Calculated properties

r2SCAN+D3(BJ) predicts that magnesium telluride (MgTe) in R-3m (+2% uniaxial strain along [11-20]) has a volume per atom of 33.0 Å3/atom. When unstrained MgTe (P63mc) is measured, the volume is 32.42 Å³/atom (diffraction).
LDA (VWN) predicts that AgPtY2 in P4/mmm has an electronic density of states near the Fermi level (within about 0.2 eV) of 0.709 states/eV per atom and a Fermi-surface average of vF of 5.446 10⁵ m/s.
M06-2X predicts that Hg6S2SeTe3 in P3m1 has a computed Eg (direct) of 1.719 eV.
PBEsol gives Zn3Sc in P6_3/mmc an ab-plane electron-phonon resistivity at 300 K of 24.15 micro-ohm cm, a ρc (phonon-limited, 300 K) of 19.27 micro-ohm cm, an electron-phonon coupling parameter of 0.379 and a mean free path of electrons at 300 K of 6.264 nm.
SevenNet-l3i5 (machine-learned potential) predicts that TaCuGeSi in P4/nmm has a bulk modulus B of 168 GPa.
PBEsol gives GaZn4Si in Pmmm (on the lattice of Zn4GaAl) an electronic density of states near the Fermi level (within about 0.2 eV) of 0.320 states/eV per atom, a direction-averaged Drude plasma frequency of 10.27 eV and an orientation-averaged ρλ product of 6.662 10⁻¹⁶ Ω m².
MACE-MPA-0 (machine-learned potential) gives Al8Pt3Ni in Pm-3m a volume per atom of 16.9 Å3/atom.
MACE-MPA-0 (machine-learned potential) predicts that InSc2YN4 in P4/mmm has a c44 of 142.0 GPa, a ν (Hill average) of 0.199, a polycrystalline longitudinal elastic wave velocity vl of 7.930 km/s, a polycrystalline transverse sound velocity of 4.860 km/s and a Debye temperature (elastic) of 684.1 K.